Simulation summary

[LDA] NiSi4Ti [R-3m, rhombohedral], -1% strain applied along the [11-20] axis: DOS near EF (about ±0.2 eV) = 0.335 states/eV per atom, energy relative to the unstrained structure = 0.697 meV/atom, uniaxial normal stress (compression negative) = -1.601 GPa
[MACE-MPA-0+D3(BJ) (machine-learned potential)] BaMg2P2 [P-3m1, trigonal], (10-10) in-plane biaxial strain of +1.2%: energy relative to the unstrained structure = 2.605 meV/atom, average in-plane normal stress (+ tensile, − compressive) = 1.416 GPa
[r2SCAN] C2MoTa [R-3m, rhombohedral]: calculated Eg = 0.00 eV
[Tersoff (force field)] wurtzite AsGa [P63mc, hexagonal], (0001) in-plane biaxial strain of +1.5%: lowest optical phonon frequency at Γ (imaginary shown as negative) = 99.50 cm^-1
[r²SCAN0] BiO2ScTe [I4mm, tetragonal]: calculated Eg = 2.05 eV
[PBEsol] GaGeO6Si [P2, monoclinic]: DOS near EF (about ±0.2 eV) = 0.849 states/eV per atom
[MACE-MPA-0 (machine-learned potential)] Mg4Ni3 [C2/m, monoclinic]: bulk modulus B0 = 68 GPa
[LAK] GeO8Si2Sn [Cmm2, orthorhombic], (001) in-plane biaxial strain of -2%: electron effective mass = 0.34 m_e
[PBEsol] CdMgO4Zn2 [P1, triclinic]: hole effective mass (harmonic mean over directions) = 0.510 m_e, ΔE relative to the Pm configuration = -1.672 meV/atom
[PBEsol] Ag2ZnSnS4 [Pmn21]: θD from the mean sound velocity = 233.4 K
[PBEsol] GaIn2N5Sc2 [R3m, rhombohedral], +1% strain applied along the [0001] axis: cell volume per atom = 11.4 Å3/atom
[HSE06] HfS2, 2D slab, +1.5% equibiaxial in-plane strain: calculated lowest direct bandgap = 3.021 eV
[PET-OMAD-S (machine-learned potential)] LiPt3 [Pm-3m, cubic]: lowest optical phonon frequency at Γ (imaginary shown as negative) = 123.8 cm^-1
[GW (G0W0 from PBE)] O3SrTi [Amm2, orthorhombic]: calculated lowest direct bandgap = 3.852 eV [expt.: O3SrTi (cubic perovskite): smallest direct gap 3.75 eV (Γ-Γ)]
[PBEsol] Y2Se2HI [Pmm2], -3% biaxial strain in the (010) plane: cell volume per atom = 22.1 Å3/atom
[PBEsol] AgAuCuSn [P3m1, trigonal], (0001) in-plane biaxial strain of -2%: cell volume per atom = 18.8 Å3/atom
[PBE] BaHg2Se4Sn [I222, orthorhombic]: cell volume per atom = 30.9 Å3/atom
[PET-OMat-S (machine-learned potential)] Ag5NiSn2 [Pm, monoclinic]: cell volume per atom = 18.3 Å3/atom
[PBEsol] Sn2HfRuO6 [Fm-3m] (remark: doubtful: the run may have ended in a false, metastable or unconverged electronic or spin state): DOS near EF (about ±0.2 eV) = 0.570 states/eV per atom, largest single-site spin moment (m_max) = 0.000 μ_B
[MACE-MPA-0 (machine-learned potential)] rock-salt STh: bulk modulus B0 = 114 GPa [expt.: bulk modulus 145 GPa (powder, isothermal, static compression)]
[PET-MAD-S 1.6 (machine-learned potential)] CNTi4 [I-4m2, tetragonal], -1% strain applied along the [100] axis: energy relative to the unstrained structure = 1.467 meV/atom, uniaxial normal stress (compression negative) = -3.527 GPa
[MACE-MPA-0+D3(BJ) (machine-learned potential)] BiNaO6Ti2 [P4mm, tetragonal] (remark: doubtful: it relaxed to a cell whose proportions differ from the given one's by over 8%): Voigt–Reuss–Hill shear modulus = 28.35 GPa, E_VRH = 75.34 GPa, elastic stiffness constant C11 = 234.6 GPa, elastic stiffness constant C12 = 56.91 GPa, elastic stiffness constant C13 = 67.73 GPa, elastic stiffness constant C33 = 50.89 GPa
[WC] Al7P3As2Sb2 [R3m]: electron effective mass = 0.34 m_e
[PBEsol] BaO6PbZr2 [P4/mmm, tetragonal], +3% strain applied along the [110] axis: unit-cell parameter a = 4.207 Å, c lattice constant = 8.292 Å, mass density = 7.054 g/cm^3, mean nearest-neighbour distance = 2.249 Å, shortest Pb nearest-neighbour distance = 2.913 Å, d_max from Pb to its first coordination shell = 3.036 Å
[PBE] S3Se5Sn8 [C2/m, monoclinic]: cell volume per atom = 26.6 Å3/atom
[WC] GeP, sheet, +2.25% biaxial strain in its plane: ionization potential = 5.64 eV
[PBE] Hf4ZrTiSi2O16 [P-4m2] (remark: doubtful: it includes the strain energy of another functional's geometry): E_form = -3.15 eV/atom
[optB86b-vdW] WMoS2Se2 [Pm]: calculated lowest direct bandgap = 1.187 eV [expt.: WMoS2Se2 (alloy, P63/mmc): optical gap 1.74 eV (nanostructure, UV-Vis absorbance)]
[MACE-MPA-0 (machine-learned potential)] WC-type NNb, (0001) in-plane biaxial strain of -1.6%: cell volume per atom = 10.7 Å3/atom [expt.: unstrained NNb (P-6m2): volume 10.44 Å³/atom (diffraction)]
[PET-OMAD-S (machine-learned potential)] BaCaSb4 [Pm, monoclinic], (100) in-plane biaxial strain of -2%: energy relative to the unstrained structure = 4.758 meV/atom, average in-plane normal stress (+ tensile, − compressive) = -1.222 GPa
[PBE] Pb13Si3 [P3m1, trigonal] (remark: doubtful: it includes the strain energy of another functional's geometry): E_form = 0.41 eV/atom
[GW (G0W0 from PBE)] Ga5N6Y [P-3m1, trigonal]: calculated Eg = 1.23 eV